Simulation summary

Compound & Space group & System & observed & Theory & Result \\
\hline
Zn5S2SeTe2 & I-4m2 & - & - & r2SCAN & calculated smallest direct gap 1.517 eV \\
Hf4SnO9 & C2 & - & - & HSE06 & calculated smallest direct gap 4.711 eV; directional harmonic mean hole mass ⟨1/mh*⟩⁻¹ 2.212 m_e \\
CdZnSSe & Cm & P = 1 GPa & Cd0.5Zn0.5S0.5Se0.5 (wurtzite, P63mc): band gap 2.43 eV (film, 300 K, optical transmission) & GW (G₀W₀@HSE06) & calculated smallest direct gap 2.597 eV \\
AlSc2N3 & I4/mmm & P = 3 GPa & - & GAM & calculated smallest direct gap 0.415 eV \\
MgO & P3m1 & - & MgO (rock salt, Fm-3m): band gap 7.83 eV & r²SCANh & calculated smallest direct gap 5.090 eV \\
Ba2HFI2 & P-4m2 & +1.6% uniaxial strain along [110], other dimensions held & - & GLLB-SC & calculated smallest direct gap 6.383 eV \\
CdCN2 & R-3m & - & - & HSE03 & calculated smallest direct gap 3.460 eV \\
MgSiO3 perovskite & - & - & MgSiO3 (enstatite, Pbca): band gap 8.8 eV (300 K, normal-incidence specular reflectance) & HSE06 & calculated smallest direct gap 8.132 eV \\
Al2GaN3 & P6_3mc & +1% biaxial strain parallel to (0001) & Al2GaN3 (alloy, P63mc): band gap 4.87 eV (film, optical transmittance and reflectance) & HSE06 & calculated smallest direct gap 4.520 eV \\
InSb-I & - & +1.2% [110] uniaxial strain & unstrained InSb (zincblende, F-43m): band gap 0.17 eV (300 K) & HISS+SOC & calculated smallest direct gap 0.410 eV; energy difference ΔE with respect to the unstrained lattice 1.145 meV per atom; uniaxial normal stress (compression negative) 0.919 GPa \\
6R-PbI2 & R-3m & - & PbI2 (P-3m1): band gap 2.4 eV & evGW0@r²SCAN & calculated smallest direct gap 3.330 eV \\
BN & P-6m2 & at 3 GPa & BN (hexagonal layered, P63/mmc): smallest direct gap 6.36 eV (film, 300 K, photocurrent excitation spectroscopy) & HSE06 & calculated smallest direct gap 5.735 eV \\
B4PAsSb2 & Amm2 & - & - & HSE06 & calculated smallest direct gap 1.346 eV \\
Li2NaCsTe2 & P4mm & - & - & HSEsol & calculated smallest direct gap 2.595 eV \\
ordered Cd0.4Zn0.6Te & R3m & - & Cd0.4Zn0.6Te (alloy, zinc blende, F-43m): optical gap 1.7 eV (film, direct; thermally evaporated, annealed at 400 C in Ar, UV-VIS-NIR spectroscopy) & r²SCANh & calculated smallest direct gap 1.828 eV \\
AuAgN4Te2 & P-1 & -0.75% [010] uniaxial strain & - & HSE06+D3 & calculated smallest direct gap 1.156 eV; energy difference ΔE with respect to the unstrained lattice 0.165 meV per atom; uniaxial normal stress (compression negative) -0.094 GPa \\
CaSiSeO6 & P312 & - & - & HSE06 & calculated smallest direct gap 5.705 eV; Hill-averaged shear modulus GH 80.27 GPa; E_VRH 202.4 GPa; elastic constant C11 359.9 GPa; elastic constant C12 124.1 GPa; elastic constant C13 57.60 GPa \\
ordered Hf0.75Ti0.25O2 & C2/m & - & - & r²SCAN+D3(BJ) & calculated smallest direct gap 2.988 eV \\
CdZrN2 & R-3m & - & - & HSE06 & calculated smallest direct gap 3.337 eV; directional harmonic mean hole mass ⟨1/mh*⟩⁻¹ 0.573 m_e \\
TiLi2N2 & P-3m1 & - & - & DD-RSH-CAM & calculated smallest direct gap 2.914 eV \\
BaSrH3Br & C2/m & - & - & optB88-vdW & calculated smallest direct gap 2.310 eV \\
LiAg4I5 & R-3m & lattice parameters set to Na4LiI5 values & - & HISS+SOC & calculated smallest direct gap 2.599 eV \\
zircon-type ScPO4 & I4_1/amd & - & - & HSE06 & calculated smallest direct gap 7.033 eV \\
AgPN2 & I-42d & at 16 GPa & - & ωB97X & calculated smallest direct gap 9.739 eV \\